Simulation summary

Ba2PtAu (space group Amm2), on the lattice of Ca2PtAu
functional: r2SCAN
min. optical phonon freq. at Γ (imag. as negative): 58.08 cm-1

BaSr2S3 (space group Immm)
functional: r2SCAN
atomic volume: 29.5 Å³/atom

Pb<sub>4</sub>CdSTe<sub>4</sub> (space group R3m)
functional: PET-OMAD-S (machine-learned potential)
E<sub>f</sub>: -0.38 eV/atom

cobalt nickel phosphide CoNiP (space group P4/nmm)
functional: PBEsol
elastic modulus C<sub>33</sub>: 453.0 GPa
elastic modulus C<sub>44</sub>: 54.28 GPa
ν<sub>VRH</sub>: 0.341
longitudinal acoustic velocity (polycrystalline average): 6.627 km s⁻¹
polycrystalline transverse sound velocity: 3.256 km s⁻¹
Debye temperature from elastic constants: 492.2 K

YZn<sub>2</sub> intermetallic (space group Imma)
functional: HSE06
atomic volume: 20.3 Å³/atom

In2Ga2N3Sb (space group R3m)
functional: r2SCAN
atomic volume: 17.3 Å³/atom

hafnium zirconium titanium nitride HfZr<sub>2</sub>TiN<sub>4</sub> (space group Pmmm)
functional: BEEF-vdW
E<sub>f</sub>: -1.64 eV/atom

Cs<sub>2</sub>ClBr (space group P4/mmm)
functional: SCAN+rVV10
atomic volume: 44.5 Å³/atom

TiAu4 (space group I4/m)
functional: r2SCAN
E<sub>f</sub>: -0.31 eV/atom

Mg<sub>2</sub>Zn<sub>2</sub>SeTe<sub>3</sub> (space group P-4m2)
functional: PBEsol
atomic volume: 29.0 Å³/atom

lithium titanium selenide Li<sub>2</sub>TiSe<sub>3</sub> (space group Imm2)
functional: MACE-MPA-0 (machine-learned potential)
shear modulus (VRH average): 10.32 GPa
Young's modulus (Voigt–Reuss–Hill average): 27.01 GPa
ν<sub>VRH</sub>: 0.308
longitudinal acoustic velocity (polycrystalline average): 3.439 km s⁻¹
polycrystalline transverse sound velocity: 1.811 km s⁻¹
Debye temperature from elastic constants: 202.8 K

TiCr<sub>5</sub> intermetallic (space group C2/m), -1.6% biaxial strain in the (010) plane
functional: LDA (VWN)
density of states N(E) averaged over approximately E<sub>F</sub> ± 0.2 eV: 0.661 states/eV per atom

barium lutetium oxide Ba<sub>3</sub>Lu<sub>2</sub>O<sub>6</sub> (space group I4/mmm)
functional: r2SCAN
static dielectric constant ε<sub>0</sub>: 22.7

NiIr<sub>3</sub>Co<sub>4</sub> intermetallic (space group C222)
functional: HISS
calculated bandgap: 0.00 eV

gallium oxide GaO (space group P6<sub>3</sub>mc)
functional: PBEsol+D3
density of states N(E) averaged over approximately E<sub>F</sub> ± 0.2 eV: 0.351 states/eV per atom
mean Fermi velocity ⟨v<sub>F</sub>⟩: 5.491 10⁵ m/s
ΔE relative to Immm: 494.2 meV per atom

NbPd<sub>2</sub> intermetallic (space group Immm), -3% biaxial strain in the (100) plane
functional: r2SCAN
density of states N(E) averaged over approximately E<sub>F</sub> ± 0.2 eV: 0.578 states/eV per atom
mean Fermi velocity ⟨v<sub>F</sub>⟩: 5.112 10⁵ m/s
ΔE vs. the undeformed cell: 28.89 meV per atom
average of the two in-plane principal stresses (tension taken as positive): -9.421 GPa

yttrium indium aluminum nitride YInAl<sub>2</sub>N<sub>4</sub> (space group I-4), +4.5% biaxial strain in the (001) plane
functional: LDA
atomic volume: 12.8 Å³/atom

mercury zinc selenide Hg<sub>2</sub>Zn<sub>3</sub>Se<sub>5</sub> (space group R3m)
functional: PET-MAD-S 1.6 (machine-learned potential)
elastic modulus C<sub>44</sub>: 18.92 GPa
ν<sub>VRH</sub>: 0.324
longitudinal acoustic velocity (polycrystalline average): 3.555 km s⁻¹
polycrystalline transverse sound velocity: 1.813 km s⁻¹
Debye temperature from elastic constants: 205.8 K

gallium nitride GaN (space group R3m), +1.6% biaxial strain in the (0001) plane
functional: r2SCAN+D4
ΔE vs. the undeformed cell: 8.123 meV per atom
average of the two in-plane principal stresses (tension taken as positive): 7.034 GPa

SiGe<sub>3</sub>S<sub>4</sub>Se<sub>4</sub> (space group P1)
functional: PET-OMAD-S+D3(BJ) (machine-learned potential)
shear modulus (VRH average): 13.29 GPa
Young's modulus (Voigt–Reuss–Hill average): 33.10 GPa
max. Γ phonon freq. (computed cell): 518.8 cm-1
mixing energy relative to SiSSe and GeSSe in the P21/c structure: 1.39 meV per atom
ν<sub>VRH</sub>: 0.245

BaGeP<sub>2</sub> (space group I-42d)
functional: SevenNet-0 (machine-learned potential)
bulk modulus B: 45 GPa

CsHF (space group C2/m), at 3 GPa
functional: SOGGA
static dielectric constant ε<sub>0</sub>: 6.0

rubidium lithium selenide RbLiSe (space group P-6m2)
functional: AM05
remark: doubtful
direction-averaged hole mass m<sub>h</sub> (harmonic mean): 1.046 m_0

V2MoFe (space group Fm-3m), on the lattice of V2CrFe
functional: r2SCAN+SOC
magnetic moment: 0.00 Bohr magnetons per atom

Ni2AuCu3 (space group P4/mmm)
functional: r2SCAN
atomic volume: 12.1 Å³/atom

Li<sub>3</sub>PSSe<sub>3</sub> (space group Cm)
functional: PBEsol
direction-averaged hole mass m<sub>h</sub> (harmonic mean): 0.968 m_0
shear modulus (VRH average): 9.37 GPa
Young's modulus (Voigt–Reuss–Hill average): 25.43 GPa
ν<sub>VRH</sub>: 0.357
longitudinal acoustic velocity (polycrystalline average): 3.695 km s⁻¹

HfCo<sub>2</sub>Ga intermetallic (space group Fm-3m)
functional: r2SCAN
magnetic moment: 0.26 Bohr magnetons per atom
expt.: saturation moment per atom = 0.15 μB

chalcopyrite ZnGeAs2 (space group I-42d), -3% uniaxial strain along [100]
functional: HSE06
min. optical phonon freq. at Γ (imag. as negative): 72.67 cm-1

monoclinic BaBiO3 (space group C2/m), -2% biaxial strain in the (001) plane
functional: r2SCAN
distance from oxygen to the furthest atom in its first coordination sphere: 2.289 Å
lattice strain perpendicular to the (001) planes: 1.920 %

Pd<sub>3</sub>Cu intermetallic (space group Pmmm)
functional: PBEsol
atomic volume: 13.9 Å³/atom

Mg<sub>2</sub>SnGeAs<sub>2</sub>P<sub>2</sub> (space group C2)
functional: mBJ
electron band mass: 0.19 m_0

Hf<sub>2</sub>Mn<sub>3</sub>Ga intermetallic (space group R-3m), -0.5% biaxial strain in the (0001) plane
functional: r2SCAN
min. optical phonon freq. at Γ (imag. as negative): 115.9 cm-1